First-principles data

formula  symmetry  case  functional  calculated direct band gap [eV]  experimental value
SnGe3O8  Cmmm  +2.4% uniaxial strain along [010], other dimensions held  HSE06@PBE  2.770  -
quartz (silicon(IV) oxide)  P3₂21, No. 154  -1.5% [11̄00] uniaxial strain  DFT-HSE06  7.903  unstrained SiO2 (P42/mnm): optical gap 8.75 eV (single crystal, 290 K, optical absorption threshold)
HgSiNP  P3m1, No. 156  -0.75% [112̄0] uniaxial strain  HSE06+D3(BJ)  0.865  -
Ba₂TiSnO₆  P4/mmm, No. 123  -  DFT-PBE  2.696  -
anatase titanium(IV) oxide  I4₁/amd, No. 141  biaxially strained by -1% in the (001) plane  PBE0  4.793  unstrained TiO2 (anatase, I41/amd): smallest direct gap 3.5 eV
CsRbSnF₆  P3m1, No. 156  -  PBE0  8.573  -
indium monoiodide (InI)  F4̄3m, No. 216  -  DFT-r2SCAN  2.450  -
2H-tungsten(IV) telluride  -  biaxially strained by +0.75% in the (0001) plane  DFT-PBE  0.930  -
CsTaS₃  P6₃mc, No. 186  biaxially strained by +2% in the (0001) plane  DFT-PBE  0.576  -
Ag2LiCl2Br  P3m1  -  GLLB-SC  3.634  -
dilithium oxide (Li₂O)  Pn3̄m, No. 224  -  GW (G₀W₀@PBE)  4.919  -
GaP  R-3m  at 8 GPa  DFT-PBEsol  1.268  GaP (F-43m) at ambient pressure: smallest direct gap 2.78 eV (E0 end point of the alloy series)
K2CdZnP2  P-6m2  -  DFT-r2SCAN  0.576  -
RbAuO₂  Cmcm, No. 63  biaxially strained by +2.4% in the (001) plane  revPBE  1.617  -
willemite-II trisilicon tetranitride  I4̄3d, No. 220  (001) plane strained biaxially by +3%, remaining dimensions unchanged  DFT-PBE  3.923  unstrained Si3N4 (cubic spinel, Fd-3m): band gap 4.8 eV (powder, soft X-ray absorption and emission spectroscopy)
PbCaTi2O6  R3m  -  MS2  2.828  -
In₃GaP₄  Amm2, No. 38  biaxially strained by +1.5% in the (001) plane  DFT-PBEsol  0.455  In0.75Ga0.25P (P63mc): band gap 1.6 eV (nanostructure, 10 K, photoluminescence assigned to band-to-band emission)
Sc₂In₃YN₆  Cm, No. 8  -  DFT-PBE  1.499  -
Zn₄CdS₅  I4̄m2, No. 119  -  rSCAN  2.273  Zn4CdS5 (alloy, F-43m): band gap 3.25 eV (film, 190 nm, optical absorption)
GeC₂O₆  C222, No. 21  -  HSEsol  5.798  -
Zn₃STe₂  Cm, No. 8  -  PBE0@PBE  2.143  -
Sn₆SiO₈  P6₃mc, No. 186  +0.5% [0001] uniaxial strain  HSE06@PBE  2.593  -
Sr₂LaTaO₆  Pmm2, No. 25  -  DFT-PBEsol  2.632  -
SnGe₃Si₂N₈  Pm, No. 6  biaxially strained by +1% in the (001) plane  GLLB-SC  3.548  -
HfPtS₂Se₂  Pm, No. 6  sheared by +1.5% between the [010] and [100] axes  GW (G₀W₀@PBE)  1.397  -
zinc blende ZnS  F4̄3m, No. 216  biaxially strained by +2% in the (001) plane  PBE0@PBE  4.099  unstrained ZnS (zincblende, F-43m): band gap 3.8 eV (direct)
YGaAl₂N₄  C2/m, No. 12  -1% [100] uniaxial strain  HSE06@PBE  3.234  -
lead(II) titanate (PbTiO₃)  Amm2, No. 38  -  PBE0  4.197  -
Mg3HgO4  Cmmm  -2.25% biaxial strain in the (100) plane, other dimensions held  SCAN  1.733  -
OsSbS  P2₁/c, No. 14  -  DFT (LDA)  1.321  band gap 1.2 eV (thermal gap, from data above 700 K, resistivity vs temperature)
beta-silver monoiodide  -  -  DFT-PBE  1.366  band gap 2.8 eV (wurtzite, 300 K)
cesium triiodogermanate (CsGeI₃)  P2₁/m, No. 11  -  HSE06@PBE  3.369  CsGeI3 (R3m): band gap 1.6 eV